{"compound": "Mo3 N4 W1", "space_group": "P-3m1", "system": "neutral point defect V_W, 32-site supercell, all Δμ = 0 relative to the elemental phases", "method": "DFT (PBEsol)", "energy of formation [eV]": -0.44}
{"compound": "GeSi3O8", "space_group": "P2/m", "system": "neutral Ge vacancy, 72-atom cell", "method": "DFT (PBE)", "remark": "doubtful: the moment doesn't fit the electron count, so bands are partly filled on this k-mesh", "net spin magnetisation per cell [Bohr magnetons]": 2.596, "maximum local spin moment [Bohr magnetons]": 0.259}
{"compound": "C1 N1 V1 W1(11-20) surface", "space_group": "R3m", "system": "thickness t = 4.6 Å", "method": "DFT (PBEsol)", "WF [eV]": 4.74}
{"compound": "O1 Sb2 Te2", "space_group": "C2/m", "system": "two-dimensional crystal, 2-layer stack", "method": "PBE+D3(BJ)", "E_vac − E_VBM [eV]": 4.49}
{"compound": "C2 O6 Ti1", "space_group": "C222", "method": "DFT (PBE)", "harmonic average of the effective mass of holes over crystal directions [m_e]": 2.150, "max. Γ phonon freq. (computed cell) [cm^-1]": 1196}
{"compound": "Mo1 Re1 S8 Sn2", "space_group": "P3m1", "system": "neutral point defect S_Sn (site 2 of 2), 36-atom supercell", "method": "DFT (LDA)", "DOS within ~0.4 eV of EF [states/eV per atom]": 0.289}
{"compound": "monoclinic indium germanate", "method": "DFT (PBE)", "a [Å]": 6.765, "unit cell dimension b [Å]": 8.972, "cell parameter along the c axis [Å]": 5.009, "measured": "a = 6.647, b = 8.773, c = 4.918 Å (300 K, X-ray diffraction, on the paper's own axes)"}
{"compound": "In2GaSe3", "space_group": "Cm", "method": "PBE+D3(BJ)", "formation energy from the elements [eV/atom]": -0.49}
{"compound": "Al4 As3 Sb1", "space_group": "Pmm2", "method": "DFT (r2SCAN)", "a [Å]": 4.104, "unit cell dimension b [Å]": 8.218, "cell parameter along the c axis [Å]": 5.791, "density [g/cm3]": 3.864, "mean nearest-neighbour distance [Å]": 2.487, "average distance d_avg from Al to the 4 nearest atoms [Å]": 2.514}
{"compound": "Ge1 O4 Si1(010) surface", "space_group": "Cmmm", "system": "thickness t = 12.3 Å", "method": "DFT (PBEsol)", "E_vac − E_VBM [eV]": 7.82}
{"compound": "InN", "space_group": "F-43m", "system": "(110) surface, 10.6 Å film", "method": "LDA (VWN)", "remark": "doubtful: it includes the strain energy of another functional's geometry", "surface energy [J m⁻²]": 1.60}
{"compound": "TiO2", "space_group": "P3221", "method": "DFT (LDA)", "computed minimum direct band gap [eV]": 3.668, "measured": "TiO2 (anatase, I41/amd): smallest direct gap 3.5 eV"}